First-principles data

Zn2SSe [R3m] by DFT (PBEsol) (remark: without LO-TO splitting) → highest optical phonon frequency at Γ 301 cm⁻¹
cubic Br3CsPb [Pm-3m, #221], -1.5% axial strain in the [110] direction by PET-OMAD-S (machine-learned potential) (remark: without LO-TO splitting) → highest optical phonon frequency at Γ 100 cm⁻¹
S2Zr [Fm-3m, #225] by vdW-DF-cx (remark: without LO-TO splitting) → highest optical phonon frequency at Γ 271 cm⁻¹; vs lab value: S2Zr (P-3m1): highest zone-centre phonon = 335 cm⁻¹ (Raman at room temperature)
CuLaOSe [P4/nmm, #129], constrained to the LaCuOS lattice by DFT (PBEsol) (remark: without LO-TO splitting) → highest optical phonon frequency at Γ 469 cm⁻¹
Ge3Si [R3m], -1.2% biaxial strain in the (11-20) plane by GFN1-xTB (tight binding) (remark: without LO-TO splitting) → highest optical phonon frequency at Γ 334 cm⁻¹
ordered Ti0.5Hf0.5Si2 [F222, #22] by PET-OMAD-S (machine-learned potential) (remark: without LO-TO splitting) → highest optical phonon frequency at Γ 388 cm⁻¹
ordered W0.5Mo0.5 [Cmmm, #65], +1.6% axial strain in the [001] direction by AM05 (remark: without LO-TO splitting) → highest optical phonon frequency at Γ 248 cm⁻¹
HgCd3S3Se [P3m1] by DFT (PBE) (remark: without LO-TO splitting) → highest optical phonon frequency at Γ 273 cm⁻¹
BaF6GaNa [P312, #149] by PET-MAD-S 1.6 (machine-learned potential) (remark: without LO-TO splitting) → highest optical phonon frequency at Γ 531 cm⁻¹
delta-Al3Ni2 [P-3m1, #164] by DFT (PBE) (remark: without LO-TO splitting) → highest optical phonon frequency at Γ 367 cm⁻¹
BaCaFe2O6 [P4/mmm] by SevenNet-l3i5 (machine-learned potential) (remark: without LO-TO splitting) → highest optical phonon frequency at Γ 471 cm⁻¹
2H delafossite CuInO2, +1% axial strain in the [0001] direction by PET-OMAD-S (machine-learned potential) (remark: without LO-TO splitting) → highest optical phonon frequency at Γ 689 cm⁻¹; vs lab value: unstrained CuInO2 (3-layer polytype, R-3m): highest zone-centre phonon = 678 cm⁻¹ (powder, Raman)
Ta5MoC6 [C2/m] by SevenNet-0 (machine-learned potential) (remark: without LO-TO splitting) → highest optical phonon frequency at Γ 600 cm⁻¹
Cu3Au-type HfRh3, -3.6% (001) biaxial strain, out-of-plane dimension fixed by DFT (r2SCAN) (remark: without LO-TO splitting) → highest optical phonon frequency at Γ 250 cm⁻¹
GdLuTe2 [R-3m, #166] by PET-OMat-S (machine-learned potential) (remark: without LO-TO splitting) → highest optical phonon frequency at Γ 145 cm⁻¹
OSn [Pmn2_1, #31] by PBE+D3(BJ) (remark: without LO-TO splitting) → highest optical phonon frequency at Γ 463 cm⁻¹
AgPtAu2 [P-6m2] by EAM (force field) (remark: without LO-TO splitting) → highest optical phonon frequency at Γ 141 cm⁻¹
Al4TeSSe2, sheet by MACE-MPA-0 (machine-learned potential) (remark: without LO-TO splitting) → highest optical phonon frequency at Γ 409 cm⁻¹
C4Nb2TaTi [P2/m, #10], +1.2% axial strain in the [010] direction by DFT (PBEsol) (remark: without LO-TO splitting) → highest optical phonon frequency at Γ 719 cm⁻¹
ordered NbMoS0.5Se3.5 [P3m1, #156] by GFN1-xTB (tight binding) (remark: without LO-TO splitting) → highest optical phonon frequency at Γ 348 cm⁻¹
Fe4Ni2PdPt [Pmm2, #25] by PET-OMat-S (machine-learned potential) (remark: without LO-TO splitting) → highest optical phonon frequency at Γ 256 cm⁻¹
Cu2IN [P-4m2, #115] by SevenNet-l3i5 (machine-learned potential) (remark: doubtful: it relaxed to a cell whose proportions differ from the given one's by over 8%; without LO-TO splitting) → highest optical phonon frequency at Γ 642 cm⁻¹
Co3Pd [R-3m, #166] by PET-OMat-S (machine-learned potential) (remark: without LO-TO splitting) → highest optical phonon frequency at Γ 259 cm⁻¹
Fe4Pd [Fmmm, #69] by MACE-MPA-0 (machine-learned potential) (remark: without LO-TO splitting) → highest optical phonon frequency at Γ 261 cm⁻¹